First-principles data

Calculations on Nb5Se4 (I4/m) with r2SCAN (remark: metallic, and in good metals electrons carry most of the heat) yield a κ_e at 300 K (Wiedemann–Franz, PBEsol) of 9.2 W m⁻¹ K⁻¹, a B/G ratio of 2.24, a P-wave velocity V_P of 5.07 km s⁻¹, a v_t of 2.68 km s⁻¹, an average sound speed v_avg of 2.99 km s⁻¹, a characteristic Debye temperature Θ of 334 K and a theoretical minimum κ_L of 0.82 W m⁻¹ K⁻¹. In experiments on it, the Debye temperature is 298 K (polycrystal, calorimetric, low-temperature heat capacity).

With r2SCAN, we obtain for BaCaAgAu (Amm2) (remark: metallic, and in good metals electrons carry most of the heat) an electronic part of the thermal conductivity at 300 K derived from the electrical resistivity via the W–F law of 27 W m⁻¹ K⁻¹, a B/G ratio of 2.32, a P-wave velocity V_P of 2.86 km s⁻¹, a v_t of 1.50 km s⁻¹, an average sound speed v_avg of 1.67 km s⁻¹, a characteristic Debye temperature Θ of 159 K and a theoretical minimum κ_L of 0.33 W m⁻¹ K⁻¹.

Calculations on Ti2NbMo5 (I4/mmm) with r2SCAN (remark: metallic, and in good metals electrons carry most of the heat) yield an electronic part of the thermal conductivity at 300 K derived from the electrical resistivity via the W–F law of 64 W m⁻¹ K⁻¹, a B/G ratio of 4.52, a P-wave velocity V_P of 5.64 km s⁻¹, a v_t of 2.33 km s⁻¹, an average sound speed v_avg of 2.64 km s⁻¹, a characteristic Debye temperature Θ of 313 K and a theoretical minimum κ_L of 0.91 W m⁻¹ K⁻¹.

Calculations on Sc2NS (R-3m) with r2SCAN (remark: metallic, and in good metals electrons carry most of the heat) yield an electronic part of the thermal conductivity at 300 K derived from the electrical resistivity via the W–F law of 28 W m⁻¹ K⁻¹, a B/G ratio of 1.39, a P-wave velocity V_P of 8.54 km s⁻¹, a v_t of 5.17 km s⁻¹, an average sound speed v_avg of 5.72 km s⁻¹, a characteristic Debye temperature Θ of 701 K and a theoretical minimum κ_L of 1.8 W m⁻¹ K⁻¹.

Calculations on ZrAu (P4/nmm) with r2SCAN (remark: metallic, and in good metals electrons carry most of the heat) yield an electronic part of the thermal conductivity at 300 K derived from the electrical resistivity via the W–F law of 46 W m⁻¹ K⁻¹, a B/G ratio of 2.27, a P-wave velocity V_P of 4.26 km s⁻¹, a v_t of 2.24 km s⁻¹, an average sound speed v_avg of 2.51 km s⁻¹, a characteristic Debye temperature Θ of 275 K and a theoretical minimum κ_L of 0.66 W m⁻¹ K⁻¹.

With r2SCAN, we obtain for NiPtSi (P4/nmm) (remark: metallic, and in good metals electrons carry most of the heat) an electronic part of the thermal conductivity at 300 K derived from the electrical resistivity via the W–F law of 73 W m⁻¹ K⁻¹, a B/G ratio of 2.96, a P-wave velocity V_P of 5.21 km s⁻¹, a v_t of 2.52 km s⁻¹, an average sound speed v_avg of 2.83 km s⁻¹, a characteristic Debye temperature Θ of 361 K and a theoretical minimum κ_L of 1.1 W m⁻¹ K⁻¹.

With r2SCAN, we obtain for Y2Zr3Si4 (P21/c) (remark: metallic, and in good metals electrons carry most of the heat) an electronic part of the thermal conductivity at 300 K derived from the electrical resistivity via the W–F law of 9.4 W m⁻¹ K⁻¹, a B/G ratio of 1.52, a P-wave velocity V_P of 6.48 km s⁻¹, a v_t of 3.84 km s⁻¹, an average sound speed v_avg of 4.25 km s⁻¹, a characteristic Debye temperature Θ of 464 K and a theoretical minimum κ_L of 1.1 W m⁻¹ K⁻¹.

Calculations on Ag2AuIn (I4/mmm) with r2SCAN (remark: metallic, and in good metals electrons carry most of the heat) yield an electronic part of the thermal conductivity at 300 K derived from the electrical resistivity via the W–F law of 110 W m⁻¹ K⁻¹, a B/G ratio of 4.53, a P-wave velocity V_P of 3.33 km s⁻¹, a v_t of 1.37 km s⁻¹, an average sound speed v_avg of 1.56 km s⁻¹, a characteristic Debye temperature Θ of 176 K and a theoretical minimum κ_L of 0.49 W m⁻¹ K⁻¹.

With r2SCAN, we obtain for HfRhIrIn (I-4m2) (remark: metallic, and in good metals electrons carry most of the heat) an electronic part of the thermal conductivity at 300 K derived from the electrical resistivity via the W–F law of 74 W m⁻¹ K⁻¹, a B/G ratio of 2.17, a P-wave velocity V_P of 4.77 km s⁻¹, a v_t of 2.55 km s⁻¹, an average sound speed v_avg of 2.84 km s⁻¹, a characteristic Debye temperature Θ of 331 K and a theoretical minimum κ_L of 0.84 W m⁻¹ K⁻¹.

Calculations on Sc2BiSe (R-3m) with r2SCAN (remark: metallic, and in good metals electrons carry most of the heat) yield an electronic part of the thermal conductivity at 300 K derived from the electrical resistivity via the W–F law of 16 W m⁻¹ K⁻¹, a B/G ratio of 1.65, a P-wave velocity V_P of 4.46 km s⁻¹, a v_t of 2.58 km s⁻¹, an average sound speed v_avg of 2.87 km s⁻¹, a characteristic Debye temperature Θ of 298 K and a theoretical minimum κ_L of 0.65 W m⁻¹ K⁻¹.

Calculations on SrPdCuGe2 (I-4m2) with r2SCAN (remark: metallic, and in good metals electrons carry most of the heat) yield an electronic part of the thermal conductivity at 300 K derived from the electrical resistivity via the W–F law of 32 W m⁻¹ K⁻¹, a B/G ratio of 2.31, a P-wave velocity V_P of 4.35 km s⁻¹, a v_t of 2.28 km s⁻¹, an average sound speed v_avg of 2.55 km s⁻¹, a characteristic Debye temperature Θ of 283 K and a theoretical minimum κ_L of 0.69 W m⁻¹ K⁻¹.

With r2SCAN, we obtain for ZrTiZnGa (I-4m2) (remark: metallic, and in good metals electrons carry most of the heat) an electronic part of the thermal conductivity at 300 K derived from the electrical resistivity via the W–F law of 18 W m⁻¹ K⁻¹, a B/G ratio of 1.94, a P-wave velocity V_P of 5.35 km s⁻¹, a v_t of 2.96 km s⁻¹, an average sound speed v_avg of 3.30 km s⁻¹, a characteristic Debye temperature Θ of 382 K and a theoretical minimum κ_L of 0.95 W m⁻¹ K⁻¹.

With r2SCAN, we obtain for TiNbCAs (P63mc) (remark: metallic, and in good metals electrons carry most of the heat) an electronic part of the thermal conductivity at 300 K derived from the electrical resistivity via the W–F law of 27 W m⁻¹ K⁻¹, a B/G ratio of 1.48, a P-wave velocity V_P of 7.43 km s⁻¹, a v_t of 4.43 km s⁻¹, an average sound speed v_avg of 4.90 km s⁻¹, a characteristic Debye temperature Θ of 609 K and a theoretical minimum κ_L of 1.6 W m⁻¹ K⁻¹.

With r2SCAN, we obtain for LaMgPd2Al (I-4m2) (remark: metallic, and in good metals electrons carry most of the heat) an electronic part of the thermal conductivity at 300 K derived from the electrical resistivity via the W–F law of 34 W m⁻¹ K⁻¹, a B/G ratio of 4.60, a P-wave velocity V_P of 4.18 km s⁻¹, a v_t of 1.71 km s⁻¹, an average sound speed v_avg of 1.94 km s⁻¹, a characteristic Debye temperature Θ of 211 K and a theoretical minimum κ_L of 0.56 W m⁻¹ K⁻¹.

With r2SCAN, we obtain for Mg3ZrRh4 (P4/mmm) (remark: metallic, and in good metals electrons carry most of the heat) an electronic part of the thermal conductivity at 300 K derived from the electrical resistivity via the W–F law of 120 W m⁻¹ K⁻¹, a B/G ratio of 2.00, a P-wave velocity V_P of 5.53 km s⁻¹, a v_t of 3.03 km s⁻¹, an average sound speed v_avg of 3.38 km s⁻¹, a characteristic Debye temperature Θ of 404 K and a theoretical minimum κ_L of 1.0 W m⁻¹ K⁻¹.

With r2SCAN, we obtain for YNi4In (F-43m) (remark: metallic, and in good metals electrons carry most of the heat) an electronic part of the thermal conductivity at 300 K derived from the electrical resistivity via the W–F law of 29 W m⁻¹ K⁻¹, a B/G ratio of 2.53, a P-wave velocity V_P of 5.14 km s⁻¹, a v_t of 2.61 km s⁻¹, an average sound speed v_avg of 2.93 km s⁻¹, a characteristic Debye temperature Θ of 360 K and a theoretical minimum κ_L of 0.98 W m⁻¹ K⁻¹.

With r2SCAN, we obtain for Hf2WIn (P4/mmm) (remark: metallic, and in good metals electrons carry most of the heat) an electronic part of the thermal conductivity at 300 K derived from the electrical resistivity via the W–F law of 26 W m⁻¹ K⁻¹, a B/G ratio of 2.06, a P-wave velocity V_P of 4.10 km s⁻¹, a v_t of 2.23 km s⁻¹, an average sound speed v_avg of 2.49 km s⁻¹, a characteristic Debye temperature Θ of 273 K and a theoretical minimum κ_L of 0.65 W m⁻¹ K⁻¹.

With r2SCAN, we obtain for Pd4Se (P-421c) (remark: metallic, and in good metals electrons carry most of the heat) an electronic part of the thermal conductivity at 300 K derived from the electrical resistivity via the W–F law of 14 W m⁻¹ K⁻¹, a B/G ratio of 3.85, a P-wave velocity V_P of 4.36 km s⁻¹, a v_t of 1.91 km s⁻¹, an average sound speed v_avg of 2.16 km s⁻¹, a characteristic Debye temperature Θ of 256 K and a theoretical minimum κ_L of 0.72 W m⁻¹ K⁻¹.

Calculations on TaNiRuPt (Pmmm) with r2SCAN (remark: metallic, and in good metals electrons carry most of the heat) yield an electronic part of the thermal conductivity at 300 K derived from the electrical resistivity via the W–F law of 34 W m⁻¹ K⁻¹, a B/G ratio of 1.93, a P-wave velocity V_P of 5.41 km s⁻¹, a v_t of 2.99 km s⁻¹, an average sound speed v_avg of 3.34 km s⁻¹, a characteristic Debye temperature Θ of 411 K and a theoretical minimum κ_L of 1.1 W m⁻¹ K⁻¹.

Calculations on Gd2CCl (R-3m) with r2SCAN (remark: metallic, and in good metals electrons carry most of the heat) yield a κ_e at 300 K (Wiedemann–Franz, PBEsol) of 24 W m⁻¹ K⁻¹, a B/G ratio of 1.52, a P-wave velocity V_P of 4.29 km s⁻¹, a v_t of 2.54 km s⁻¹, an average sound speed v_avg of 2.81 km s⁻¹, a characteristic Debye temperature Θ of 307 K and a theoretical minimum κ_L of 0.70 W m⁻¹ K⁻¹.

With r2SCAN, we obtain for Ni2ZrSb (P63/mmc) (remark: metallic, and in good metals electrons carry most of the heat) an electronic part of the thermal conductivity at 300 K derived from the electrical resistivity via the W–F law of 13 W m⁻¹ K⁻¹, a B/G ratio of 2.33, a P-wave velocity V_P of 5.36 km s⁻¹, a v_t of 2.80 km s⁻¹, an average sound speed v_avg of 3.13 km s⁻¹, a characteristic Debye temperature Θ of 371 K and a theoretical minimum κ_L of 0.97 W m⁻¹ K⁻¹.

Calculations on Ti4ZnAlN2 (P-6m2) with r2SCAN (remark: metallic, and in good metals electrons carry most of the heat) yield an electronic part of the thermal conductivity at 300 K derived from the electrical resistivity via the W–F law of 17 W m⁻¹ K⁻¹, a B/G ratio of 1.38, a P-wave velocity V_P of 7.99 km s⁻¹, a v_t of 4.86 km s⁻¹, an average sound speed v_avg of 5.36 km s⁻¹, a characteristic Debye temperature Θ of 679 K and a theoretical minimum κ_L of 1.8 W m⁻¹ K⁻¹.

Calculations on Co3ZnAl2 (P4/mmm) with r2SCAN (remark: metallic, and in good metals electrons carry most of the heat) yield an electronic part of the thermal conductivity at 300 K derived from the electrical resistivity via the W–F law of 160 W m⁻¹ K⁻¹, a B/G ratio of 1.28, a P-wave velocity V_P of 6.51 km s⁻¹, a v_t of 4.03 km s⁻¹, an average sound speed v_avg of 4.45 km s⁻¹, a characteristic Debye temperature Θ of 588 K and a theoretical minimum κ_L of 1.6 W m⁻¹ K⁻¹.

Calculations on Mg3Ir2Ag (P4/mmm) with r2SCAN (remark: metallic, and in good metals electrons carry most of the heat) yield an electronic part of the thermal conductivity at 300 K derived from the electrical resistivity via the W–F law of 120 W m⁻¹ K⁻¹, a B/G ratio of 1.90, a P-wave velocity V_P of 4.46 km s⁻¹, a v_t of 2.48 km s⁻¹, an average sound speed v_avg of 2.76 km s⁻¹, a characteristic Debye temperature Θ of 328 K and a theoretical minimum κ_L of 0.84 W m⁻¹ K⁻¹.